Calculated properties

Task: estimate the r²SCAN result for the Nb4BSi (101) surface (P4/mcc) (5.7 Å thick layer).
Answer: mean nearest-neighbour (NN) spacing 2.369 Å, vertical distance between the film's topmost and bottommost nuclei 4.303 Å and shortest interatomic contact 2.129 Å

Task: estimate the GGA-PBEsol result for the Mn_Ni defect (next to 12 Ni) in Ni7Sn (Fm-3m) (1 out of 28).
Answer: substitution energy E_sub -0.49 eV

Task: estimate the HSE12s result for KAu3Sn3 (Pmmn).
Answer: electronic density of states near the Fermi level (within about 0.4 eV) 0.298 states/eV per atom

Q: What does HSE06 give for the MgSc4AgZn2 (11-20) surface (R-3m) (7.2 Å thick layer) (remark: doubtful: it includes the strain energy of another functional's geometry)?
A: The surface formation energy is 1.33 J/m².

Q: What does r²SCAN give for a neutral Ba vacancy in Ba2CaIn2Sb4 (C2/m) (36-atom cell) (remark: doubtful: a label or description may not fit the structure that was computed)?
A: The mean radial displacement of the defect's first coordination shell (positive outward) is -0.036 Å.

Q: What does LDA give for a sheet of TaPtSe3Te (Cm) (4 layers)?
A: The electronic density of states near the Fermi level (within about 0.2 eV) is 0.560 states/eV per atom.

Task: estimate the GGA-PBEsol result for Sc2Co4MgZn (Amm2).
Answer: enthalpy of formation -0.12 eV atom⁻¹

Q: What does GGA-PBEsol give for the Sr2PdIn2Sn4 (101) surface (I4/mmm) (11.4 Å thick layer)?
A: The electronic density of states near the Fermi level (within about 0.2 eV) is 0.518 states/eV per atom.

Q: What does rMS-RPBEl give for Ti5Mo (P-1)?
A: The electronic density of states near the Fermi level (within about 0.4 eV) is 1.235 states/eV per atom.

Task: estimate the LDA result for the Pb_Sr defect in Ba2SrB2O6 (R-3m) (1 out of 4).
Answer: theoretical largest eigenvalue gap in the neighborhood of the Fermi level 3.487 eV and theoretical energy gap between occupied and unoccupied states 3.487 eV

Q: What does r²SCAN give for the LiLa2O3H (010) surface (Immm) (3.7 Å thick layer)?
A: The electron affinity is 0.92 eV.

Task: estimate the HSE06 result for the (100) surface of Fe7Co (I4/mmm) (9.9 Å film).
Answer: electronic density of states near the Fermi level (within about 0.2 eV) 0.422 states/eV per atom and largest atomic spin magnetic moment 3.210 μB

Q: What does r²SCAN give for Ti3Cu2Al4 (C2/m)?
A: The cell length a is 9.323 Å, the lattice parameter b is 4.248 Å, the c-axis lattice parameter is 7.900 Å, the D_calc is 4.665 g/cm^3, the mean nearest-neighbour (NN) spacing is 2.515 Å and the β (conventional cell) is 120.5 °.

Q: What does r²SCAN give for the Si_Ge defect (next to 3 Ir) in Mg4IrRhGe2 (P-6m2) (1 out of 8) (remark: doubtful)?
A: The electronic density of states near the Fermi level (within about 0.4 eV) is 0.250 states/eV per atom.

Q: What does HSE06 give for BaAl2O4 (Ama2)?
A: The enthalpy of formation is -3.22 eV atom⁻¹.
In experiments on BaAl2O4 (P63), the formation enthalpy is -2326 kJ/mol.

Task: estimate the HSE06 result for the Se_Br defect (2-fold site) in TlPbBr3 (Cmcm) (1 out of 18).
Answer: theoretical largest eigenvalue gap in the neighborhood of the Fermi level 1.633 eV, theoretical energy gap between occupied and unoccupied states 1.431 eV and net spin magnetization integrated over the cell 1 μB

Task: estimate the LDA result for the Cu_Ga defect in hexagonal YGaO3 (P63cm) (1 out of 6) (remark: doubtful: it includes the strain energy of another functional's geometry).
Answer: substitution energy E_sub 4.11 eV

Task: estimate the r²SCAN result for Ca4La2As3O2 (I4/mmm).
Answer: theoretical VBM–CBM gap 0.00 eV

Task: estimate the HSE06 result for the S_Ni defect (site 1 of 2) in BaNi4O8 (R-3m) (1 out of 8) (remark: doubtful: the cells may be in different spin or electronic states, so their differences needn't come from the stated change).
Answer: largest atomic spin magnetic moment 1.730 μB

Task: estimate the GGA-PBEsol result for Y3NpH8 (Pm-3m) (remark: not the ground state).
Answer: electronic density of states near the Fermi level (within about 0.4 eV) 0.530 states/eV per atom, electron spin polarization in an energy window around E_F 52.28 %, arithmetic mean of the Voigt and Reuss shear moduli 49.12 GPa, Hill-averaged Young's modulus 124.0 GPa, maximum phonon frequency at Γ (simulation cell) 1135 1/cm and largest atomic spin magnetic moment 2.959 μB

Task: estimate the r²SCAN+SOC result for ordered Ta0.5Nb0.5W0.5Mo0.5 (P4mm).
Answer: theoretical VBM–CBM gap 0.00 eV

Q: What does LDA give for the Ti2NAs (11-20) surface (R3m) (7.8 Å thick layer)?
A: The electronic density of states near the Fermi level (within about 0.2 eV) is 0.509 states/eV per atom.

Task: estimate the HSE06 result for the Br_S defect (next to 2 Ba, 3 K and 1 Th) in K2BaThS4 (P2/m) (1 out of 16) (remark: doubtful: it includes the strain energy of another functional's geometry).
Answer: substitution energy E_sub 0.79 eV

Task: estimate the r²SCAN-L result for the Ti_La defect in anti-ThCr2Si2-type La2BiO2 (1 out of 10) (remark: doubtful: it includes the strain energy of another functional's geometry).
Answer: substitution energy E_sub 2.55 eV

Q: What does PBEsol+D3(BJ) give for CsPbTlBr6 (P312) (remark: doubtful)?
A: The hole conductivity effective mass (directional harmonic mean) is 6.809 m₀.

Q: What does GW (G0W0 from r²SCAN) give for a neutral In vacancy in Cs2InF5 (P4/mmm) (32-atom cell)?
A: The theoretical largest eigenvalue gap in the neighborhood of the Fermi level is 5.213 eV and the theoretical energy gap between occupied and unoccupied states is 2.357 eV.

Q: What does mBEEF give for FeO (Fm-3m)?
A: The electronic density of states near the Fermi level (within about 0.4 eV) is 0.709 states/eV per atom, the electron spin polarization in an energy window around E_F is -99.88 % and the largest atomic spin magnetic moment is 3.689 μB.
In experiments on it, the ordered moment is 4.03 μB (for Fe, for the composition Fe₀.₉₉O, at 8 K, by neutron diffraction, on a powder).

Q: What does HSE06 give for the SrTe (10-10) surface (P63/mmc) (8.0 Å thick layer)?
A: The theoretical direct gap E_g,dir is 2.850 eV.
In the lab, bulk SrTe (Fm-3m) shows a smallest direct gap of 3.6 eV (optical spectroscopy).

Task: estimate the LAK result for MoCr4Pt (F-43m).
Answer: electronic density of states near the Fermi level (within about 0.4 eV) 0.893 states/eV per atom

Q: What does r²SCAN give for the Al_Pt defect (next to 6 Pt and 6 Rh) in Rh5Pt7 (C2/m) (1 out of 21)?
A: The substitution energy E_sub is -2.69 eV.

Q: What does HSE06 give for the Fe5Ni6Ge (001) surface (Immm) (15.7 Å thick layer)?
A: The electronic density of states near the Fermi level (within about 0.2 eV) is 0.316 states/eV per atom.

Q: What does GGA-PBEsol give for the Al_Ga defect in Ti10Ga6N (P-31m) (doped with 16.7% aluminum)?
A: The electronic density of states near the Fermi level (within about 0.4 eV) is 0.940 states/eV per atom.